Task: estimate the GGA-PBE result for a two-dimensional (2D) nanosheet of In2GaBi3S9 (remark: doubtful).
Answer: conduction band minimum below the vacuum level 5.2 eV

Task: estimate the vdW-DF-cx result for VNbO4 in Cmmm (+3% biaxial strain in the (010) plane).
Answer: net magnetic moment μ 0.3 μ_B/atom

Task: estimate the GGA-PBEsol result for γ-CuI in F-43m (-2.25% biaxial strain in the (111) plane, other dimensions held).
Answer: harmonic mean of the directional hole effective masses 0.381 m_0, strain energy 10.50 meV per atom and average in-plane stress (tensile positive) -2.868 GPa
Experiment gives unstrained CuI (F-43m) a hole mass of 1.4 m_e (from emission band temperature shift, exciton-electron collision emission).

Q: What does PBE+D3(BJ) give for 1T-SnSSe?
A: The bulk modulus is 36 GPa.

Q: What does r²SCAN give for K3ClI2 in P-3m1, No. 164 (under biaxial strain of -1.2% in the (11-20) plane) (remark: without LO-TO splitting)?
A: The highest phonon wavenumber at q = 0 (without LO–TO splitting) is 156 cm-1.

Task: estimate the DFT-LDA result for SnMoS2Se2 in P3m1 (remark: doubtful).
Answer: mean density of states in a window of roughly ±0.2 eV centred on EF 0.247 states/eV per atom

Q: What does GGA-PBEsol give for HfSn2SiO8 in Cmm2, No. 35 (remark: without LO-TO splitting)?
A: The highest phonon wavenumber at q = 0 (without LO–TO splitting) is 805 cm-1.

Q: What does GGA-PBE give for BeY3PS4 in P-43m, No. 215 (under biaxial strain of -4.5% in the (001) plane)?
A: The cell volume per atom is 22 Å3/atom.

Q: What does r²SCAN give for hexagonal cadmium(II) sulfide?
A: The single-crystal elastic constant C33 is 92.68 GPa, the single-crystal elastic constant C44 is 14.76 GPa, the Poisson's ratio νH in the Hill approximation is 0.372, the polycrystalline P-wave velocity is 4.190 km s⁻¹, the shear sound speed (polycrystalline) is 1.890 km s⁻¹ and the ΘD (elastic) is 215.9 K.
When it is measured, the C33 is 93.8 GPa (hexagonal, single crystal, constant electric field), the C44 is 14.3 GPa (wurtzite, single crystal, isothermal, static bending and torsion), the Poisson's ratio is 0.364 (isotropic average of measured elastic constants), the longitudinal speed of sound is 4.5 km/s (300 K), the transverse speed of sound is 1.84 km/s (wurtzite) and the Debye temperature is 215 K (from elastic constants, low-temperature limit, T = 0).

Q: What does GGA-PBE give for aluminium arsenide (uniaxially strained by +1.5% along [111], zero transverse strain)?
A: The computed band-gap energy is 1.5 eV.
Experimentally, unstrained AlAs (F-43m) has a band gap of 2.16 eV (298 K).

Q: What does revPBE+D3 give for hexagonal LaBr3 in P63/m?
A: The lowest optical-branch frequency at the BZ center (negative for an imaginary mode) is 73.85 cm-1.

Task: estimate the GGA-PBEsol result for half-Heusler HfNiSi (+3% biaxial (001) strain at constant perpendicular cell length) (remark: doubtful).
Answer: electron band mass 0.73 m_0

Task: estimate the PET-OMAD-S (machine-learned potential) result for cubic perovskite SrNbO3 in Pm-3m, No. 221 (-1.5% uniaxial strain parallel to [110]).
Answer: lowest optical-branch frequency at the BZ center (negative for an imaginary mode) 66.99 cm-1

Task: estimate the PBE+D3(BJ) result for W3MoSe8 in Pmm2 (+4.5% biaxial strain in the (010) plane).
Answer: electron band mass 0.55 m_0

Q: What does GGA-PBE give for CuGe3Te4 in Cmmm, No. 65 (uniaxially strained by +1.6% along [001], zero transverse strain)?
A: The mean density of states in a window of roughly ±0.2 eV centred on EF is 0.449 states/eV per atom, the strain energy is 1.744 meV per atom and the uniaxial stress (tension positive) is 1.443 GPa.

Q: What does r²SCAN give for Zn4InScO7 in P63/mmc, No. 194 (under biaxial strain of +2% in the (0001) plane)?
A: The strain energy is 8.717 meV per atom and the average in-plane stress (tensile positive) is 5.611 GPa.

Task: estimate the r²SCAN result for a two-dimensional (2D) nanosheet of vanadium(III) oxide chloride (isotropic in-plane strain of +1%).
Answer: net magnetic moment μ 0.7 μ_B/atom

Task: estimate the GGA-PBEsol result for GdPd in Cmcm (-0.5% uniaxial strain along [010]).
Answer: unit-cell parameter a 3.738 Å, lattice parameter b 10.46 Å, lattice constant c 4.509 Å, crystal density 9.930 g/cm3, nearest-neighbor distance averaged over all atoms 2.887 Å and minimum distance from Gd to its nearest neighbors 2.898 Å
When GdPd (Cmcm) is measured, a = 3.736, b = 10.55, c = 4.548 Å (diffraction, on the paper's own axes).

Q: What does GGA-PBE give for a two-dimensional (2D) nanosheet of Cd2AsI (in the Cd2AsBr lattice)?
A: The lowest optical-branch frequency at the BZ center (negative for an imaginary mode) is 34.21 cm-1.

Task: estimate the GGA-PBEsol result for YSc4GaN6 in P4mm (+1% uniaxial strain along [001]).
Answer: cell volume per atom 12 Å3/atom

Task: estimate the GGA-PBEsol result for CuAlSiO4 in I212121 (at 3 GPa).
Answer: electron band mass 0.46 m_0

Q: What does PBE0@PBE give for gamma-trisilicon tetranitride?
A: The computed Eg (direct) is 5.452 eV.
In experiments on it, the band gap is 5.05 eV (γ, spinel, direct).

Task: estimate the r²SCAN result for HfNb3Al2C2 in P3m1.
Answer: E_form -0.7 eV/atom

Q: What does PBE+D3(BJ) give for a two-dimensional (2D) nanosheet of MgCdCl4 (uniaxial ΔL/L0 = +2% along the in-plane direction orthogonal to a shortest lattice vector)?
A: The ionization energy is 8.0 eV.

Q: What does HSE06@PBE give for Li2NbBiO6 in R3, No. 146 (under biaxial strain of -1% in the (0001) plane)?
A: The computed Eg (direct) is 3.059 eV.

Q: What does WC give for Ta2TiW2C5 in C2/m, No. 12?
A: The mean density of states in a window of roughly ±0.2 eV centred on EF is 0.336 states/eV per atom.

Q: What does SevenNet-0 (machine-learned potential) give for Hf6C5 in C2/m, No. 12?
A: The E_form is -0.9 eV/atom.

Task: estimate the WC result for InGaN2 in Pmc21, No. 26 (remark: doubtful: it includes the strain energy of another functional's geometry).
Answer: E_form -0.3 eV/atom

Task: estimate the GGA-PBEsol result for lead zirconium oxide in Pm-3m, No. 221 (at 5 GPa).
Answer: lowest optical-branch frequency at the BZ center (negative for an imaginary mode) -141.2 cm-1

Q: What does GGA-PBEsol give for fluorite-type PtGa2 (in the PtAl2 lattice)?
A: The single-crystal elastic constant C44 is 28.51 GPa.

Task: estimate the GGA-PBEsol result for ScPb2NbO6 in Amm2.
Answer: shear sound speed (polycrystalline) 2.503 km s⁻¹ and ΘD (elastic) 347.9 K

Task: estimate the PBE+D3(BJ) result for SnVS4 in P-6m2.
Answer: cell volume per atom 19 Å3/atom